First-principles data

r2SCAN run on M'-type YTaO₄ finished: lattice constant a = 5.121 Å, lattice constant b = 5.466 Å, lattice constant c = 5.311 Å, density = 7.507 g/cm³, mean distance to the nearest neighbour = 1.979 Å, β of the conventional cell = 96.45 ° [experiment: a = 5.11, c = 5.292 Å (XRD, on the paper's own axes); YTaO4 (M' monoclinic, P2/c): density = 7.55 g/cm³ (lightly doped phosphor)]
r2SCAN run on InGa in Aem2, no. 39, uniaxially strained by +1.2% along [001] finished: lattice constant a = 9.663 Å, lattice constant b = 4.912 Å, lattice constant c = 8.139 Å, density = 6.345 g/cm³, mean distance to the nearest neighbour = 2.694 Å, shortest distance from In to its first shell of neighbours = 2.820 Å